HSE gives Bi6ZnO4(AsO4)4 (space group #1) a calculated lowest direct bandgap of 4.73 eV, a calculated band gap with SOC of 4.16 eV and a calculated smallest direct gap including spin–orbit coupling (SOC) of 4.22 eV.

r²SCAN gives Sc2Zr4Al3N3 (space group #15) a ρλ along the worst axis of 48.1 ×10⁻¹⁶ Ω m².

r2SCAN+rVV10 gives Fr4NaCl5 (space group R-3m) a ΔE_hull of 83 meV/atom, a density of 4.69 g/cm3 and a formation energy per atom including spin-orbit coupling of -2.161 eV atom⁻¹.

r²SCAN predicts that V4N3 (space group I4/mmm) has a 450 nm reflectance of 58 %, a 550 nm reflectance of 62 %, a 633 nm reflectance of 61 % and a 650 nm reflectance of 61 %.

r²SCAN gives Ti2Co3Ge (space group #194) a Co quadrupolar coupling constant CQ (absolute value) of 29.8 MHz, a highest zero-field quadrupole resonance frequency of the Co nuclei of 6.30 MHz, a germanium electric field gradient (Vzz) of -5.75 ×10²¹ V/m², a Ge quadrupolar asymmetry parameter ηQ of 0.00, a Ge quadrupolar coupling constant CQ (absolute value) of 27.3 MHz and a highest zero-field quadrupole resonance frequency of the Ge nuclei of 4.54 MHz.

r²SCAN predicts that Gd2W2O9 (space group #2) has an elastic stiffness C11 of 227 GPa, an elastic stiffness C12 of 91.9 GPa, an elastic stiffness C13 of 83.5 GPa, an elastic stiffness C22 of 206 GPa, an elastic stiffness C23 of 72.8 GPa and an elastic stiffness C33 of 182 GPa.

r²SCAN gives Nb6ZnSn (space group #65) a formation energy from the elements of -0.11 eV atom⁻¹.

r2SCAN shifted to the HSE06 gap gives KTeOF3 (space group #4) a direct absorption onset at α = 1 μm⁻¹ of 6.01 eV, a calculated excess of the optical onset over the energy gap of 0.09 eV, a direct absorption onset at α = 10 μm⁻¹ of 6.01 eV, a direct optical absorption coefficient α at λ = 589 nm of 0.00 per μm and an ideal solar cell efficiency η (thickness L = 0.5 μm, direct absorption) of 0.0 %.

In the lab, Ca2SiO4 (Pnma) shows a refractive index of 1.642 (powder, at 589 nm, least principal value, petrographic microscope) and a size of the birefringence of 0.012 (γ). r2SCAN shifted to the HSE06 gap predicts that γ-dicalcium silicate (space group #62) has a RI (long-wavelength limit) of 1.65, a clamped-ion dielectric permittivity ε(∞) of 2.74, a real refractive index (589 nm) of 1.67, a long-wavelength birefringence of 0.008, a double refraction for 589 nm light of 0.009 and a V-number of 62.

r²SCAN gives Ir2CuSn (space group #225) an ε2^inter(0.5 eV) of 13, an ε2^inter(0.75 eV) of 16, an ε2^inter(1 eV) of 20, an ε2^inter(1.25 eV) of 23, an ε2^inter(1.5 eV) of 22 and an ε2^inter(2 eV) of 18.

HSE predicts that C18H28FeN14O2Se2 (space group #2) has a calculated lowest direct bandgap of 4.01 eV and a calculated band gap with SOC of 3.99 eV.

r2SCAN+U+rVV10 predicts that FeAuBrCl3 (space group #1) has an electron DOS effective mass of 15 mₑ, a Nc at room temperature of 1.5e+21 cm^-3, an energy separation to the next conduction band of the same spin of 0.19 eV, a hole eff. mass of 2.8 mₑ, a mdh* of 2.6 mₑ and an effective density of states in the valence band at room temperature of 1e+20 cm^-3.

r2SCAN+rVV10 shifted to the HSE06 gap predicts that MgInBr3 (space group #62) has a calculated excess of the optical onset over the energy gap of 0.43 eV, a direct absorption onset at α = 10 μm⁻¹ of 3.73 eV, a direct optical absorption coefficient α at λ = 589 nm of 0.00 per μm and an ideal solar cell efficiency η (thickness L = 0.5 μm, direct absorption) of 5.0 %.

r²SCAN predicts that Sr2Pd3AuAs4 (space group P-4m2) has an electron occupation of the 4d subshell per palladium atom of 9.3, an occupied Pd 4d band center relative to the Fermi level of -3.36 eV, an electron occupation of the 5d subshell per gold atom of 9.7, an occupied Au 5d band center relative to the Fermi level of -4.85 eV, an electron occupation of the 4s subshell per arsenic atom of 1.7 and an occupied As 4s band center relative to the Fermi level of -11.20 eV.

HSE predicts that Sr2ZnAsP (space group Cmc21) has a calculated energy gap of 1.46 eV.

r2SCAN+rVV10 gives RaTlBi (space group #156) a formation energy from the elements of -0.68 eV atom⁻¹.

r²SCAN gives K3GdGe3O8(OH)2 (space group #62) a gadolinium electric field gradient (Vzz) of -10.2 ×10²¹ V/m², a Gd quadrupolar asymmetry parameter ηQ of 0.56, a Gd quadrupolar coupling constant CQ (absolute value) of 315 MHz, a highest zero-field quadrupole resonance frequency of the Gd nuclei of 165 MHz, a hydrogen electric field gradient (Vzz) of 2.67 ×10²¹ V/m² and a H quadrupolar asymmetry parameter ηQ of 0.10.

r²SCAN predicts that L10-ordered FeAu has an ε2^inter(0.5 eV) of 39, an ε2^inter(0.75 eV) of 25, an ε2^inter(1 eV) of 20, an ε2^inter(1.25 eV) of 17, an ε2^inter(1.5 eV) of 16 and an ε2^inter(2 eV) of 9.4.

r²SCAN gives Nb3Mo3AlSn (space group R3) an intraband plasma frequency of 1.84 eV, a √⟨v_F²⟩ of 2.13 ×10⁵ m/s, a product of electrical resistivity ρ and carrier mean free path λ of 34.4 ×10⁻¹⁶ Ω m², a min. plasma freq. of 1.76 eV, an ωp,max of 2.00 eV and a ρλ along the most favorable axis of 27.5 ×10⁻¹⁶ Ω m².

r2SCAN shifted to the HSE06 gap predicts that Zn3TeO6 (zinc orthotellurate) (space group #146) has a RI (long-wavelength limit) of 1.97, a clamped-ion dielectric permittivity ε(∞) of 3.89, a real refractive index (589 nm) of 2.01, a long-wavelength birefringence of 0.026, a double refraction for 589 nm light of 0.025 and a V-number of 32.

r²SCAN gives Ag2SeO4 (silver selenate) (space group #121) a basal-plane hole effective mass of 0.78 mₑ and an effective mass of holes in the c direction of 3.7 mₑ.

r2SCAN+rVV10 predicts that K3Mg2CdCl9 (space group #164) has a basal-plane hole effective mass of 1.9 mₑ and an effective mass of holes in the c direction of 1.9 mₑ.

r²SCAN gives Ti6Ir5Ga (space group #12) a gallium electric field gradient (Vzz) of -1.57 ×10²¹ V/m², a Ga quadrupolar asymmetry parameter ηQ of 0.22, a Ga quadrupolar coupling constant CQ (absolute value) of 6.47 MHz and a highest zero-field quadrupole resonance frequency of the Ga nuclei of 3.26 MHz.

r²SCAN predicts that YOsRhSi2 (space group #119) has a formation energy from the elements of -1.02 eV atom⁻¹.

HSE gives Ag2MnF6 (space group #136) a maximum absolute local magnetic moment on Mn (atomic-sphere integration) of 2.61 Bohr magnetons.

r2SCAN shifted to the HSE06 gap predicts that NH4GdP4O12 (space group #15) has a RI (long-wavelength limit) of 1.58, a clamped-ion dielectric permittivity ε(∞) of 2.50, a real refractive index (589 nm) of 1.59, a long-wavelength birefringence of 0.023, a double refraction for 589 nm light of 0.024 and a V-number of 95.

r²SCAN predicts that the 119Sn Mössbauer effect in Rh2PdSn (space group #139) has an isomer shift (IS) at the Sn site relative to CaSnO3 or SnO2 of 1.39 mm/s, an electric quadrupole splitting at the tin nucleus of 0.30 mm/s, a tin electric field gradient (Vzz) of -3.67 ×10²¹ V/m² and a Sn quadrupolar asymmetry parameter ηQ of 0.00.

r²SCAN predicts that YCu4ZnGa2 (space group #166) has an elastic stiffness C11 of 190 GPa, an elastic stiffness C12 of 94.1 GPa, an elastic stiffness C13 of 68.1 GPa, an elastic stiffness C33 of 133 GPa, an elastic stiffness C44 of 36.7 GPa and an elastic stiffness C14 of -23.5 GPa.

r²SCAN predicts that Ba2InGa3Al4 (space group #115) has a mean interband ε″ (800–2500 nm) of 26.

r²SCAN gives Sr2Pd5Au12 (space group #166) a small-sphere absorption in water over the 400–700 nm range of 19 μm²/μm³ and a small-sphere absorption in water over the 700–1350 nm range of 6.1 μm²/μm³.

r²SCAN gives Mg5NiPt6 (space group #71) a calculated band gap with SOC of 0.00 eV.

r²SCAN predicts that Ru2AlSi (space group #225) has a mean atomic volume of 12.6 A^3/atom.